Formula, Space group, Case, Functional, Result, expt.
Li2Ta3Ir2Al, I-42d, -, DFT (PBE), heat of formation -0.3 eV per atom, -
CaNi2GeSi, I4mm, -, r2SCAN meta-GGA, mass density 5.46 g/cm^3; formation energy ΔE_cp relative to the most competing phases 14 meV atom⁻¹; atomisation energy per atom 4.59 eV per atom; total density of states (TDOS) at E_F 0.56 per eV per atom, -
Cs2CuNbSe4, Fddd, -, r²SCAN+rVV10, compression modulus 20 GPa, -
HfIrGe, P31m, no spin, r2SCAN meta-GGA, heat of formation -0.9 eV per atom, -
bismuth triselenide, Immm, -, r²SCAN+rVV10, volume per atom 30 Å³/atom, Bi2Se3 (R-3m): volume 28.38 Å³/atom (diffraction)
Br6Ni2Pd, P-3m1, "double counting: following, kelvin: 600", PBEsol+DMFT at 600 K, relative spectral weight of the magnetic ions at the poorer edge of that gap 34 %, -
NiSb2O4, P42/mbc, -, r²SCAN+U+rVV10, mass density 5.86 g/cm^3; formation energy ΔE_cp relative to the most competing phases -24 meV atom⁻¹, -
MgMnBi, P21/m, -, r2SCAN meta-GGA, mass density 7.06 g/cm^3; atomisation energy per atom 2.52 eV per atom; total density of states (TDOS) at E_F 0.45 per eV per atom, -
BrFHg, Pnma, -, r2SCAN meta-GGA, total magnetic moment per atom 0.0 μB per atom, -
β-YF3-type gadolinium trifluoride, -, -, r2SCAN meta-GGA, modulus of rigidity 55 GPa; E-modulus 143 GPa, -
Au4GdSi2, Cmmm, -, DFT (PBE), total magnetic moment per atom 0.0 μB per atom, -
Al3CrO6, R3, -, "PET-OMat, harmonic (on a structure that the potential relaxed and DFT didn't)", "wavenumber of the lowest-lying q = 0 optical phonon computed with an ML potential (negative for an unstable mode) 274 cm⁻¹; ω_max(Γ) (MLIP, no LO-TO splitting) 703 cm⁻¹; lowest phonon frequency at cell-doubling wavevectors from a machine-learning potential (negative if imaginary) 186 cm⁻¹; MLIP minimum phonon frequency ω_min (negative if imaginary, otherwise 0) 0 cm⁻¹; highest phonon wavenumber calculated with a machine-learning force field 782 cm⁻¹; average vibrational frequency calculated with a machine-learned force field 456 cm⁻¹", -